the Ni-Fe compound Ni<sub>3</sub>Fe (#59) ((001) plane strained biaxially by -3%, remaining dimensions unchanged) was studied in PBEsol (remark: doubtful: the average over energy may be far from the value at the Fermi level itself, and can even change the other way), where its density of states within about 0.2 eV of the Fermi level equals 0.795 states/eV per atom. Within PBEsol, MgMn<sub>2</sub>O<sub>3</sub> (magnesium manganese oxide) (#12) is found to have a computed band gap of 0.00 eV. Zr3PdNiCuAl3 (P-6) (+1.5% biaxial strain in the (11-20) plane, other dimensions held) was studied in r²SCAN, where its density of states within about 0.2 eV of the Fermi level equals 0.560 states/eV per atom, its energy relative to the unstrained cell equals 7.221 meV/atom and its mean in-plane stress, positive in tension equals 4.408 GPa. Within evGW@r2SCAN, chalcopyrite CuGaTe2 (I-42d) (+0.5% uniaxial strain along [110]) is found to have a computed band gap of 1.14 eV. When unstrained CuGaTe2 (chalcopyrite, I-42d) is measured, the band gap is 1.23 eV. Within r2SCAN+D3(BJ), AsS (#164) is found to have a density of 4.253 g/cm³, a mean distance to the nearest neighbour of 2.514 Å, a lattice constant a of 3.609 Å, a lattice constant c of 22.22 Å and a mean distance from the As site to its first shell of neighbours of 2.559 Å. Measurements on AsS (realgar, P21/c) find a density of 3.591 g/cm³ (298 K, X-ray). Within EAM (force field), the Mg-Zr compound Mg<sub>5</sub>Zr<sub>3</sub> (#139) ((001) biaxial strain, ε = -3%) is found to have a volume of 20.8 Å³ per atom. Within rev-vdW-DF2, the Au-Ni-Sn compound Au<sub>3</sub>NiSn<sub>3</sub> (#148) is found to have a density of states within about 0.4 eV of the Fermi level of 0.463 states/eV per atom. Fe<sub>2</sub>B (iron boride) (#140) was studied in TM, where its density of states within about 0.2 eV of the Fermi level equals 0.661 states/eV per atom, its spin polarisation near the Fermi level equals -15.70 % and its largest spin moment on one atom equals 1.927 μB. Experimentally, it has an ordered moment of 1.9 μB (tetragonal CuAl2-type, for Fe). Within vdW-DF2, the Zr-Ni-In compound ZrNi<sub>2</sub>In<sub>5</sub> (#139) ((001) biaxial strain, ε = +1%) is found to have a density of states within about 0.2 eV of the Fermi level of 0.463 states/eV per atom, an energy relative to the unstrained cell of 1.165 meV/atom and a mean in-plane stress, positive in tension of 0.878 GPa. Within r²SCAN, Ti4Ga2S (C2/m) (on the lattice of Zr4Ga2S) is found to have a mean distance to the nearest neighbour of 2.522 Å and a mean distance from the Ti site to its first shell of neighbours of 2.498 Å. δ-AuSn (P63/mmc) (-1% biaxial strain in the (0001) plane) was studied in LDA (VWN), where its density of states within about 0.2 eV of the Fermi level equals 0.329 states/eV per atom and its mean Fermi velocity equals 11.61 10⁵ m/s. Si<sub>3</sub>As<sub>4</sub> (#215) was studied in PET-OMat-S (machine-learned potential), where its shear modulus (Hill average) equals 39.92 GPa, its Young's modulus (Hill average) equals 96.32 GPa, its elastic constant C11 equals 89.24 GPa, its elastic constant C12 equals 37.38 GPa, its elastic constant C44 equals 53.31 GPa and its Poisson's ratio (Hill average) equals 0.206. the Ta-Pd-Cu compound TaPd<sub>2</sub>Cu (#123) was studied in EAM (force field), where its elastic constant C44 equals 81.60 GPa, its Poisson's ratio (Hill average) equals 0.393, its longitudinal speed of sound in a polycrystal equals 3.505 km/s, its transverse speed of sound in a polycrystal equals 1.470 km/s and its elastic Debye temperature equals 199.3 K. Within r2SCAN+SOC, Ba<sub>4</sub>Ge (barium germanide) (#87) is found to have a density of states within about 0.2 eV of the Fermi level of 0.916 states/eV per atom. Within N12, the Ag-Ru compound AgRu<sub>7</sub> (#225) is found to have a shear modulus (Hill average) of 163.4 GPa, a Young's modulus (Hill average) of 412.5 GPa, an elastic constant C11 of 450.5 GPa, an elastic constant C12 of 208.0 GPa, an elastic constant C44 of 199.6 GPa and a Poisson's ratio (Hill average) of 0.262. ordered In<sub>0.75</sub>Ga<sub>0.25</sub>As (#139) (at a pressure of 0.5 GPa) was studied in HSE06, where its density of states within about 0.2 eV of the Fermi level equals 0.508 states/eV per atom. Within PBEsol, the Zr-Ti-W compound ZrTi<sub>2</sub>W (#123) is found to have a formation energy of 0.03 eV per atom. Within TASK, CaAg<sub>2</sub>S<sub>2</sub> (calcium silver sulfide) (#164) is found to have an electron effective mass of 0.26 electron masses. the Ta-Au-Ni compound TaAu<sub>6</sub>Ni (#123) was studied in vdW-DF2, where its computed band gap equals 0.00 eV. KMg4Bi3 (P4/mmm) was studied in PET-OMat-S (machine-learned potential) (remark: without LO-TO splitting), where its highest zone-center phonon equals 237 cm⁻¹. Within mTASK, the Ti-Mn-Co-Ga compound TiMnCoGa (#216) ((001) biaxial strain, ε = -0.8%) is found to have a magnetic moment of 1.22 μB per atom. the Mn-Cd compound MnCd<sub>2</sub> (#123) was studied in HSE06 (remark: not the ground state; doubtful: it includes the strain energy of another functional's geometry), where its formation energy equals 0.20 eV per atom. Within rVV10, CGa<sub>4</sub>Cl<sub>6</sub>O (#160) (at a pressure of 1 GPa) is found to have a volume of 24.2 Å³ per atom. the Co-Pt-Ni-Cu compound CoPt<sub>4</sub>Ni<sub>2</sub>Cu (#99) was studied in r²SCAN (remark: without LO-TO splitting), where its highest zone-center phonon equals 249 cm⁻¹. Ca<sub>2</sub>Lu<sub>2</sub>O<sub>5</sub> (calcium lutetium oxide) (#123) was studied in PBEsol (remark: without LO-TO splitting), where its highest zone-center phonon equals 744 cm⁻¹. Within rVV10, As<sub>2</sub>TeSeBr<sub>2</sub> (#6) (Pm-ordered, unlike-pair fraction 46%) is found to have a computed band gap of 0.86 eV. the Ir-Ag compound IrAg (#221) was studied in r²SCAN (remark: doubtful: the cell is unstable against strain in DFT), where its elastic constant C11 equals 164.8 GPa, its elastic constant C12 equals 227.7 GPa and its elastic constant C44 equals 124.1 GPa. cubic perovskite BaMoO3 (Pm-3m) was studied in PBEsol, where its volume equals 12.9 Å³ per atom. Within PBEsol, the Ti-Mo compound Ti<sub>4</sub>Mo<sub>3</sub> (#8) ((010) plane strained biaxially by +2%, remaining dimensions unchanged) is found to have a density of states within about 0.2 eV of the Fermi level of 1.207 states/eV per atom, an energy relative to the unstrained cell of 13.86 meV/atom and a mean in-plane stress, positive in tension of 6.702 GPa. Within r2SCAN-L, NiFe<sub>2</sub>Se<sub>4</sub> (nickel iron selenide) (#12) (remark: doubtful) is found to have a computed band gap of 0.00 eV. Within LDA, Sn4H8N2S2 (C2/c) (remark: doubtful: it includes the strain energy of another functional's geometry) is found to have a formation energy of 0.12 eV per atom. Zr2Ir2SnAl (P-6m2) was studied in RPA@r2SCAN, where its formation energy equals -0.75 eV per atom.